Simulation summary

NiPS$_3$ (C2/m) | rev-vdW-DF2 (remark: doubtful) | electron effective mass: 1.23 electron masses
cubic CsPbBr$_3$ (Pm$\bar{3}$m), +2% biaxial strain in the (111) plane | AM05 | volume: 42.6 Å³ per atom; vs experimental value: unstrained CsPbBr3 (Pm-3m): volume 40.45 Å³/atom (diffraction)